First-principles data

formula & symmetry & system & functional & calculated VBM–CBM gap [eV] & measured \\
\hline
strontium monofluorophosphate (SrPO$_3$F) & P2$_1$/c, monoclinic & - & DFT-HSE06 & 7.33 & - \\
Hf$_5$Fe$_4$Cu & P4/mmm, tetragonal & (110)-oriented surface, 8.7 Å thin film & DFT-HSE06 & 0.00 & - \\
Sn$_2$PtSe$_6$ & P$\bar{3}$1m, trigonal & two-dimensional structure, 2 layers thick & vdW-DF2 & 1.23 & - \\
Ca$_3$Au$_3$PSb$_2$ & P$\bar{6}$2m, hexagonal & - & DFT-HSE06 & 0.00 & - \\
LaZrSbO$_6$ & P312, trigonal & (11$\bar{2}$0)-oriented surface, 5.4 Å thin film & DFT-PBEsol & 2.48 & - \\
Sb6S3Se2Te4 & Cm & - & vdW-DF3-opt1 & 0.18 & - \\
Ti$_2$PtNi$_2$ & - & thin film exposing the (100) face, roughly 10 angstroms thick, using the ordered phase's crystallographic axes, outermost nickel atoms replaced by palladium & DFT-HSE06 & 0.00 & - \\
GaMg$_3$ & Pm$\bar{3}$m, cubic & - & DFT-HSE06 & 0.00 & - \\
TaCo$_3$ & I4/mmm, tetragonal & (100)-oriented surface, 7.2 Å thin film & DFT-HSE06 & 0.00 & - \\
Rb2K4SbBi & Amm2 & - & r2SCANh & 0.69 & - \\
CsK5H4F2 & C2/m & - & DSH & 6.65 & - \\
Pd$_5$Te & C2/m, monoclinic & (110)-oriented surface, 9.2 Å thin film & vdW-DF-cx & 0.00 & bulk Pd5Te (phase not stated): band gap = 0 eV (a metal, no gap) \\
CrAl$_4$ & - & thin film exposing the (101) face, approximately 12 Å in thickness, {215}-oriented in the parent tetragonal frame, gold in place of the outermost aluminum & DFT-HSE06 & 0.00 & - \\
iron monoaluminide (FeAl) & Imma, orthorhombic & (110)-oriented surface, 9.6 Å thin film & PBEsol+DMFT & 0.00 & bulk FeAl (Pm-3m): band gap = 0 eV (metallic, no gap) \\
Ti$_2$Ag & I4/mmm, tetragonal & (100)-oriented surface, 5.8 Å thin film & BEEF-vdW & 0.00 & - \\
YRhGe & Pnma, orthorhombic & (110)-oriented surface, 5.4 Å thin film & HISS & 0.00 & - \\
Pt7Ag6 & R-3m & - & HISS & 0.00 & - \\
Lu$_2$BiO$_2$ & - & thin film exposing the (101) face, roughly 7 angstroms thick, using the ordered phase's crystallographic axes, outermost lutetium atoms replaced by yttrium & HSE12+SOC & 0.00 & - \\
Ba$_3$CaMg & Cmcm, orthorhombic & (010)-oriented surface, 12.1 Å thin film & HISS & 0.00 & - \\
calcium fluoride (CaF$_2$) & Fm$\bar{3}$m, cubic & (311)-oriented surface, 21.2 Å thin film & HISS & 8.57 & bulk CaF2 (Fm-3m): optical gap = 11.11 eV (single crystal, synchrotron normal-incidence reflectance) \\
Pt$_8$Cu & I4/mmm, tetragonal & - & SOGGA & 0.00 & - \\
ZnGa$_2$Se$_2$S$_2$ & P$\bar{4}$2m, tetragonal & - & DFT-HSE06 & 2.53 & - \\
TiCu2 & P63/mmc & (10-10) surface, 12.5 Å film & DFT-PBEsol & 0.00 & - \\
SrZn$_2$In & R3m, rhombohedral & - & vdW-DF3-opt1 & 0.00 & - \\
Ir$_5$Ni & Pm, monoclinic & - & PBEsol+DMFT & 0.00 & - \\
ordered Mg$_{0.5}$Hg$_{0.5}$Te & P3m1, trigonal & - & TM & 0.55 & - \\
Pb$_3$Se$_2$Te & P2/m, monoclinic & (110)-oriented surface, 11.4 Å thin film & HSEsol & 0.90 & - \\
FePt$_4$Pd & - & thin film exposing the (101) face, about 11 Å thick, with gold in place of the outermost platinum & DFT-PBEsol & 0.00 & - \\
Co3PtNi3 & P63/m & (10-10) surface, 11.5 Å film & DFT-HSE06 & 0.00 & - \\
LaBi$_2$Sb$_2$ & Cmcm, orthorhombic & (100)-oriented surface, 9.0 Å thin film & mBEEF & 0.00 & - \\
La$_3$GeS$_2$ & Immm, orthorhombic & (001)-oriented surface, 12.5 Å thin film & rMS-RPBEl & 0.00 & - \\
LaYBi2 & R-3m & (11-20) surface, 4.5 Å film & DFT-PBEsol & 0.53 & - \\